Computed values

## NaHg₂GaS₄ [I-42m]
hybrid DFT (HSE06) results
volume: 24.6 Å³ per atom

## CsNa₂Cl₃ [P-3m1]
DFT (r2SCAN) results
formation energy: -2.09 eV per atom

## Ge₂Se₅ [C2/m]
hybrid DFT (HSE06) results
formation energy: -0.03 eV per atom

## n-decane (C₁₀H₂₂)
optB88-vdW results
remark: doubtful: it includes the strain energy of another functional's geometry
formation energy: -0.19 eV per atom

## NbS2, sheet, +1% uniaxial strain in its plane, at right angles to a shortest lattice vector
PET-OMat-S (machine-learned potential) results
remark: without LO-TO splitting
highest zone-center phonon frequency: 377 cm⁻¹

## Ga₃Al₅N₇P [P3m1]
PET-MAD-S 1.6 (machine-learned potential) results
lowest optical phonon at the zone centre (negative if imaginary): 61.20 cm⁻¹

## InS [F-43m], at 1.5 GPa
MS-PBEl results
volume: 30.3 Å³ per atom
experimental value: InS (Pnnm) at ambient pressure: volume 23.29 Å³/atom (diffraction)

## NbSn₃Se₈ [P3m1]
r2SCAN+rVV10 results
formation energy: -0.54 eV per atom

## Pt₂In₃ [P-3m1], -1.5% uniaxial strain along [0001]
PET-OMAD-S (machine-learned potential) results
energy relative to the unstrained cell: 2.257 meV/atom
uniaxial stress, positive in tension: -2.502 GPa

## HfNbGe₂ [P-6m2], at 5 GPa
PBEsol+DMFT results
largest lasting moment of a d shell in the paramagnet: 0.132 μB
largest instantaneous moment of a d shell: 1.746 μB
mass enhancement of the quasiparticles: 1.078

## S [C2/m], at 4 GPa
GAM results
calculated band gap: 0.17 eV
experimental value: S (native sulfur, Fddd) at ambient pressure: band gap 2.6 eV (approximate)

## Hf₂Ru₃Ni₄ [C2/m]
DFT-PBEsol results
mean distance from the Ru site to its 8 nearest neighbours: 2.496 Å